First-principles data

crystal & space group & case & functional & computed bandgap energy [eV] & lab value \\
\hline
Ge3Sn & P6_3mc, no. 186 & -3% uniaxial strain along [0001] & DFT (r2SCAN) & 0.0 & - \\
GeTe (germanium telluride) & P6_3/mmc, no. 194 & - & HSE06@PBE & 0.6 & GeTe (amorphous): optical gap 0.7 eV (298 K, Tauc extrapolation, optical absorption) \\
BaHf2O6Pb & P4/mmm, no. 123 & -4.5% biaxial strain in the (001) plane & HSE06@PBE & 4.6 & - \\
TlSe-type thallium indium ditelluride & - & - & MS2 & 0.7 & band gap 0.86 eV (indirect) \\
Co2NiPtSi4 & Pm, no. 6 & +1.2% uniaxial strain along [010] & DFT (r2SCAN) & 0.0 & - \\
ScAlN2 & P3m1 & -3.6% uniaxial strain along [11-20] & DFT-PBE & 3.1 & - \\
anatase titanium dioxide & - & - & GW (G0W0@PBEsol) & 3.7 & band gap 3.25 eV (anatase) \\
O9Pb3Ti2Zr & P4mm, no. 99 & - & B3LYP & 3.4 & - \\
CdLaNiSi & Cmmm, no. 65 & - & PW91 & 0.0 & - \\
ClCu3S3Te & R3m, no. 160 & - & GW (G0W0@PBEsol) & 1.2 & - \\
ZnGeN2 (zinc germanium nitride) & P3m1, no. 156 & - & DFT (r2SCAN) & 0.0 & ZnGeN2 (Pna21): band gap 3.4 eV (photoluminescence) \\
F2HfI2 & Cmmm, no. 65 & at 0.5 GPa & vdW-DF-C09 & 1.2 & - \\
Al2As3Ga2Sb & Cm, no. 8 & +2.25% biaxial strain in the (010) plane, other dimensions held & HSE06@PBE & 0.8 & - \\
Cl8InTa & P2, no. 3 & +1.5% biaxial strain in the (010) plane, other dimensions held & PBE+D3(BJ) & 2.6 & - \\
hexagonal boron nitride & - & - & hybrid DFT (HSE06) & 4.8 & band gap 6.4 eV (hexagonal, approximate) \\
BaSrZr2O6 & Pmm2 & - & PBE0@PBE & 5.8 & - \\
perovskite cesium cadmium fluoride & - & +3.6% uniaxial strain along [001] & HSE06@PBE & 5.2 & - \\
α-boron & - & +1.5% uniaxial strain along [1-100] & PBE0@PBE & 2.6 & unstrained B (phase not stated): band gap 1.5 eV (approximate) \\
layered lithium nickel oxide & R-3m, no. 166 & +0.75% biaxial strain in the (0001) plane & DFT-PBEsol & 0.0 & unstrained LiNiO2 (R-3m): band gap 0.4 eV (powder) \\
AuBiF4 & Cmmm, no. 65 & - & HSEsol & 1.9 & - \\
PtPd7Si4 & Pmm2 & - & DFT-PBE & 0.0 & - \\
S2Se2SnZr & Cm, no. 8 & +2.4% biaxial strain in the (100) plane & DFT (LDA) & 0.0 & - \\
Cd2STe & P3m1, no. 156 & +1% uniaxial strain along [11-20], other dimensions held & hybrid DFT (HSE06) & 0.8 & - \\
Cu3In5SbSn3 & Amm2, no. 38 & - & DFT-PBEsol & 0.0 & - \\